Formula  Space group  Theory  Compression modulus [GPa]  measured
SnPbAs2  #156  DFT (r2SCAN)  33  -
ZnCr6Si  #200  DFT (r2SCAN)  15  -
Ta3MgO5  #2  DFT (r2SCAN)  161  -
NbO2F  #152  DFT (r2SCAN)  112  NbO2F (alloy, Pm-3m): bulk modulus 24.8 GPa (synchrotron X-ray diffraction in a diamond anvil cell)
La3SbO3  #12  r2SCAN+rVV10  88  -
Sn6NiLu2  #65  DFT (r2SCAN)  71  -
Cu4Dy3Ge4  #71  DFT-PBE  99  -
Mo2WSi6  #21  DFT (r2SCAN)  228  -
ScFe2Ge2  I4/mmm  DFT (r2SCAN)  120  -
CrTaSiO6  P42nm  r2SCAN+U  259  -
Mn2O4H  #26  DFT (r2SCAN)  115  -
FeNbB  #189  DFT-PBE  260  -